Formula, Symmetry, Case, measured, Functional, Remark, Result
polar Pca2₁ phase of HfO2 with 6.25 cat.% Ce, -, "(001) film at -2% biaxial strain, one quasi-random Hf30Ce2O64 cell, uniform polarization reversal with the polar and spacer layers swapping roles", -, r2SCAN+rVV10, -, volume per cation at the transition state 32.70 Å3; computed band gap E_g (at the transition state) 2.71 eV
the gas-phase dissociation SiCl3I → SiCl3 + I, -, -, -, PBE0-D3(BJ)//ωB97X-D3(BJ), not checked against measurements, "bond strength (BDE, 0 K) 3.05 eV"
Al substituting for Hf in a stack of monoclinic HfO2(010) sandwiched between Mo(110) electrodes with 5.6 extra O atoms/nm², -, "3.3 Å from the electrode's outer plane at interface 1, in the monoclinic HfO2, at a site bonded to 7 O, 9.4×10¹³ per cm²", -, LAK, one site in one model; includes another atom's leaving its site; not checked against measurements, "formation energy at the Fermi level of the electrode, with fcc Al and hcp Hf as reservoirs 1.89 eV"
N_O in amorphous In-Ga oxide (In:Ga = 2:1), -, "at an O site originally bonded to Ga at 1.87 Å, Ga at 1.89 Å, In at 2.41 Å, In at 2.47 Å", -, HSE06, "a learned potential made the glass; not checked against measurements, and a related check on crystals missed; one site in one model", "reaction energy for filling the oxygen vacancy with ½N2 (charge state 0 → -1, Fermi level at the CBM, negative if favorable) -0.90 eV; reaction energy for filling the oxygen vacancy with ½N2 (charge state +2 → -1, Fermi level at the CBM, negative if favorable) -0.31 eV"
aqueous [Au(CH4N2S)(H2O)]⁺, -, "linear, singlet, ligand bound by 1 S; ligand, in any protonation state: thiourea", -, B3LYP-D4/C-PCM with 12 explicit outer waters, -, mean gold–ligand sulfur bond length 2.293 angstrom; average Au–O_w bond distance 2.104 angstrom; H-bond count with outer waters (solute as donor) 5; number of H-bonds accepted by the solute from the outer waters 1
a free-standing (001) film of 6 cation layers cut from tetragonal (P42/nmc) HfO2, -, "indexed on a 3.6 × 3.6 × 5.2 Å cell, with 3 H2O taken up on each face per 25 Å² cell", -, r2SCAN on r2SCAN+rVV10 geometries, "not checked against measurements; the film left that phase as it relaxed, and what it became depends on the search; some molecules are loosely bound and turn easily; sensitive to the arrangement of H", vacuum-level difference ΔE_vac between the two sides (absolute value) 0.04 eV
F⁻-assisted hydrolysis of the Si–Si bond in the silicon cluster model SiH2(SiH3)-SiH3 in aqueous solution, -, "3 further explicit waters, etchant at 1 mol/L, direct path with no adduct", -, r2SCAN-D4/SMD//B3LYP-D4, "this method missed its lab check; the change with temperature is unreliable; rough, as its top isn't a saddle", log10 of the pseudo-first-order Eyring rate constant per bond in s⁻¹ at 80 °C and 1 mol/L etchant -5.7
silicon, "Fd-3m, cubic", "substitutional Ge on the Si site at the Lomer dislocation core, Burgers vector 1/2⟨110⟩, line along ⟨110⟩, glide plane (001), core structure: 5/7 ring, one defect per 15.4 Å of line", -, r²SCAN, this method missed its lab check; the crystal between the cell's cores is strongly sheared, binding energy to the dislocation in charge state 0 (positive = attractive) 0.20 eV
amorphous Al2O3 with 7.2 OH per nm², -, "reaction [C8H17S]* + Mo(CO)6 → [C8H17S]Mo(CO)5* + CO at a full inhibitor layer of 1-octanethiol (bound by OctSH + OH* → C8H17S* + H2O; 4.5 per nm²), less one molecule per cell,, 1.11 nm² cell", -, r2SCAN+rVV10, an unconfirmed saddle; one patch of a glass that a learned potential made; the slab has a lower form, atoms-in-molecules (AIM) charge of the reacting S atom at the transition state -0.68 e; atoms-in-molecules (AIM) charge of the reacting Mo atom at the transition state 1.47 e; atoms-in-molecules (AIM) charge of the reacting C atom at the transition state 1.04 e
low-density non-crystalline InGaZnO4 (mass density 4.75 g/cm³), -, "O atom (bonded to 1 In, 1 Ga and 1 Zn at 1.83 to 2.17 Å), defect-free, quenched sample 7", -, LAK on r2SCAN geometries, such values missed their lab check; a learned potential made the glass, ¹⁷O QCC (C_Q) 3.47 MHz
gaseous IrCl4, -, name: iridium tetrachloride, -, ωB97X-D3(BJ), -, zero-point energy correction 0.138 eV; highest ν_harm 425 1/cm
TaReSi, P-62m, r2SCAN structure, -, PBEsol + Boltzmann transport with a constant mean free path, the same calculation in r2SCAN missed its lab check; the mean Hall coefficient's sign depends on the scattering that is assumed; may not be converged, "ordinary Hall coefficient R_0 at 295 K in a weak field parallel to a (negative for electron-like carriers) 1.65 ×10⁻¹⁰ m³/C; 295 K low-field ordinary Hall coefficient (B along c, electrons negative, holes positive) -0.079 ×10⁻¹⁰ m³/C; ordinary Hall coefficient R_0 in the weak-field limit at 295 K, averaged over directions (negative for electron-like carriers) 1.07 ×10⁻¹⁰ m³/C"
splitting of chemisorbed OSiO into adsorbed SiO and an oxygen adatom on Si-terminated Mo3Si(110), -, -, -, rev-vdW-DF2, -, "Si–O distance in the transition state, breaking bond 2.35 angstrom; abs(ν_imag) at the TS, rigid slab 158 1/cm; net QTAIM charge on the adsorbate in the transition state -2.05 e; change in forward activation energy on including zero-point energy -0.04 eV"
AlMeCl2 adsorbed on α-cristobalite SiO2(101) with 4.9 single silanols per nm², -, "coverage 0.61 per nm², intact", -, ωB97M-V//r2SCAN+rVV10, "the same calculation in r2SCAN+rVV10 missed its lab check; counts from the monomer, though the vapour can be largely dimers", adsorption energy (negative if bound) -1.58 eV
bond-breaking step that turns adsorbed CH3CHCH2 into adsorbed CH2CHCH2 plus hydrogen adatom on Co/Si-terminated CoSi(100), -, -, -, rev-vdW-DF2, not checked against measurements, Δ_rE for separately adsorbed species 0.11 eV
"gallium zinc oxide (amorphous, 1 Ga per 2 Zn)", -, "Zn atom (neighbours O at 1.94, 1.98, 2.06 and 2.17 Å; nearest metal Zn at 2.72 Å; 5.45 Å from the defect) at an O vacancy holding one H (charge 0; as H on metal; the missing O was bonded to 1 Ga and 3 Zn; nearest metals Zn at 1.7 Å, Zn at 1.9 Å, Zn at 2.3 Å, Ga at 2.7 Å and Zn at 3.3 Å)", -, LAK on r2SCAN geometries, not checked against measurements; a learned potential made the glass; the isotropic part lacks core polarization; this form is never the stable one in HSE06, isotropic part of the ⁶⁷Zn hyperfine interaction 18.8 MHz; smallest-magnitude principal component of the zinc-67 hyperfine interaction 17.8 MHz; intermediate-magnitude principal value of the ⁶⁷Zn hyperfine tensor 18.0 MHz; ⁶⁷Zn hyperfine principal value (largest in magnitude) 20.6 MHz
reaction N2H4* → 2 NH2* on Ru(0001) precovered with 1.9 (EtCp) per nm², -, 1.59 nm² cell, -, rev-vdW-DF2, this method missed its lab check on clean surfaces' barriers; any barrier to entering the layer is left out, transition-state energy relative to the gas-phase reactant -0.85 eV
intermetallic LaSn, "Cmcm, orthorhombic", axes c < a < b, "a = 4.763, b = 11.911, c = 4.409 Å (single crystal, single-crystal X-ray diffraction, on the paper's own axes)", r²SCAN, -, lattice parameter a 4.833 angstrom; b lattice parameter 12.011 angstrom; lattice constant c 4.453 angstrom
breakup of the free negative ion InCl(OH)⁻ into In(OH)⁻ and Cl fragments, -, -, -, ωB97M-V//ωB97X-D3(BJ), not checked against measurements, fragmentation energy at 0 K 4.91 eV
4H-SiC, P63mc, "Bi on C's site, 4H polytype, hexagonal (h) C site, charge +1, no free-carrier scattering, 1e20 defects/cm³, averaged over directions", -, PBEsol (partly with r2SCAN force constants) + T-matrix and Boltzmann transport, "the same calculation in r2SCAN missed its lab check on dopants that give free carriers; from a small supercell, whose images affect the defect strongly", lattice thermal conductivity κ_L at 300 K in the mass-only approximation for defect scattering 122 W/m·K
MoI3 adsorbed on the Mo (321) facet, -, -, -, rev-vdW-DF2, "a bond is so stretched that an adsorbate may be little more than its pieces; some starts fell apart, so it may be short-lived", shortest Mo-Mo bond length at the adsorbate/surface interface 2.42 angstrom; closest I(ads)–Mo(surf) contact 2.79 angstrom; maximum Mo-I bond length within the adsorbate 3.39 angstrom
"Hf(MeCp)2Me(OMe) adsorbed on W(110), with half a layer of O in threefold hollows (2×1)", -, "coverage 0.59 per nm², intact", -, r2SCAN+rVV10, "at best metastable, as a reacted form is lower in r2SCAN+rVV10", "shortest bond length between an C atom of the adsorbate and an W atom of the surface 2.32 angstrom; largest Hf-C bond length change, adsorbed minus free molecule 0.214 angstrom; largest Hf-O bond length change, adsorbed minus free molecule -0.022 angstrom; largest C-O bond length change, adsorbed minus free molecule 0.012 angstrom"
HZO, "Pc, monoclinic", "Hf-site Zn, an ordered alloy, in its lowest form at each charge", -, r²SCAN, a doubtful state; not checked against measurements, lowest principal value of the force dipole tensor at defect charge q = 0 (positive when it dilates the crystal) -0.8 eV; intermediate eigenvalue of the elastic dipole tensor in charge state 0 (positive for lattice expansion) 6.4 eV; largest eigenvalue of the defect force-dipole tensor at charge 0 (positive when the defect expands the lattice) 11.6 eV
gaseous Se(SH)⁺, -, "triplet, cation of: (sulfanyl)selenium", -, ωB97X-D3(BJ), a ground state's spin is unsure, Se–S interatomic distance 2.093 angstrom